Computed values

Crystal & Space group & Case & measured & Functional & Calculated widest band gap in the vicinity of the Fermi level [eV] & Calculated highest occupied to lowest unoccupied eigenvalue gap [eV] \\
\hline
MgAl2Se4 & - & indium atom occupying an aluminum lattice site (In_Al) in a sheet, 1-in-8 replacement & - & r²SCAN & 1.607 & 1.607 \\
monoclinic Cd5HgSe5Te & Cm & silver atom occupying a cadmium lattice site (Ag_Cd) (site 5 of 5), 1-in-15 replacement & - & HLE17 & 0.979 & 0.000 \\
tetragonal Cs2SeF4Cl2 & I4/m & oxygen atom occupying a chlorine lattice site (O_Cl), 1-in-8 replacement & - & LDA & 2.457 & 0.462 \\
delafossite ScCuO2 & R-3m & - & optical gap = 3.88 eV (3-layer polytype, powder, UV-vis absorption spectra) & revPBE0 & 4.380 & 4.380 \\
Sb2STe2 & - & bismuth atom occupying a tellurium lattice site (Bi_Te) (site 1 of 4) in a sheet, 1-in-8 replacement & - & GGA-PBEsol & 0.518 & 0.000 \\
hexagonal CsScS2 & P6_3/mmc & indium atom occupying a scandium lattice site (In_Sc), 1-in-8 replacement & - & HSE06 & 2.377 & 2.377 \\
orthorhombic BeZn3S2Se2 & Cmm2 & neutral zinc vacancy defect (Vac_Zn) (site 2 of 2), 32-atom supercell & - & HSE06 & 3.156 & 0.000 \\
monoclinic KAsS3 & P2_1 & - & - & HSE06 & 2.734 & 2.734 \\
rhombohedral MgCd5S6 & R3 & neutral sulfur vacancy defect (Vac_S) (site 3 of 4), 24-atom supercell & - & RS-DDH & 2.717 & 2.717 \\
CaWO4 & I41/a & Se substituting for W, 10% Se & - & DD-RSH-CAM+SOC & 7.613 & 7.613 \\
zinc blende BeS & F-43m & - & band gap = 5.5 eV & RS-DDH & 4.401 & 4.401 \\
monoclinic RbGeF2Cl & P2_1/m & neutral argon interstitial (Ar_i), 40-atom supercell & - & HSE06 & 4.558 & 4.558 \\